compound	symmetry	method	result	experiment
Cu2B2Se3S	C2	r2SCAN	net moment 0.00 μB per atom	-
Ta₃Ti₂B₆	Cmmm, No. 65	r2SCAN	net moment 0.00 μB per atom	-
GaHf₃C	Cmcm, No. 63	the RPA on the bulk modulus (on r2SCAN's orbitals)	bulk modulus by the RPA 160 GPa	-
orthorhombic FeLaO₃	Pnma, No. 62	r2SCAN+U+rVV10	bulk modulus 181 GPa	bulk modulus 175 GPa (powder, 110 K, high-pressure neutron diffraction to 6.4 GPa)
BiTlSe₂	R3̄m, No. 166	r2SCAN+rVV10	net moment 0.00 μB per atom	-
orthorhombic BaSi2	Pnma	r2SCAN	volume 29.5 Å³ per atom	volume 29.03 Å³/atom (diffraction)
Ti₃Y₅N₈	R3̄m, No. 166	r2SCAN	net moment 0.00 μB per atom	-
VIn₃O₆	Ia3̄, No. 206	HSE06	theoretical band gap 2.19 eV	-
ZnMoO4	P2/c	the RPA on formation and cohesion (on r2SCAN's orbitals)	formation energy by the RPA -1.89 eV per atom; cohesive energy by the RPA 4.77 eV per atom	ZnMoO4 (P-1): formation enthalpy -1139.7 kJ/mol
Nb₂TiC₂(111̄)	C2/c, No. 15	r2SCAN	surface energy 2.32 J/m²	-
PdVTi₂	Fm3̄m, No. 225	r2SCAN	largest atomic moment 1.77 μB; magnetisation 0.23 T; size of the spin polarisation at Fermi level 36 %; lead of parallel spins over the best other order 95 meV per magnetic atom	-
cubic Na₃PS₄(100)	-	r2SCAN+rVV10	ionization potential 6.03 eV	-
SnNiY	P6̄2m, No. 189	r2SCAN	shear modulus 59 GPa; Young's modulus 147 GPa	-
GaNiLa₂	P2₁/m, No. 11	r2SCAN+rVV10	shear modulus 18 GPa; Young's modulus 49 GPa	-
BaLi₄Sb₂	R3̄m, No. 166	r2SCAN+rVV10	net moment 0.00 μB per atom	-
AlCo₃Fe₂	P3̄m1, No. 164	r2SCAN	density 7.66 g/cm³; energy above competing phases -1 meV/atom; cohesive energy 4.86 eV/atom; states at Fermi level 0.15 per eV per atom	-
Li2SnCl6	P-31m	r2SCAN+rVV10	energy of formation -1.59 eV per atom	-
cuprite Cu₂O	-	r2SCAN	mass that the first step gives off as O2 11.2 %	-
Mn₅SiB₂	I4/mcm, No. 140	r2SCAN	bulk modulus 164 GPa	-
CaSb₂Te₄	R3̄m, No. 166	r2SCAN+rVV10	shear modulus 20 GPa; Young's modulus 50 GPa	-
AlCo₂Fe₂(0001)	R3̄m, No. 166	r2SCAN	surface energy 2.74 J/m²	-
In₂AgTe₃I	Cm, No. 8	HSE06	theoretical least direct gap 1.27 eV; theoretical band gap with spin-orbit coupling 1.10 eV	-
barium tetragermanate-type BaSi₄O₉	P321, No. 150	HSE06	theoretical least direct gap 6.45 eV	-
antifluorite SnMg₂	-	r2SCAN	density 3.60 g/cm³; cohesive energy 2.49 eV/atom	density 3.591 g/cm³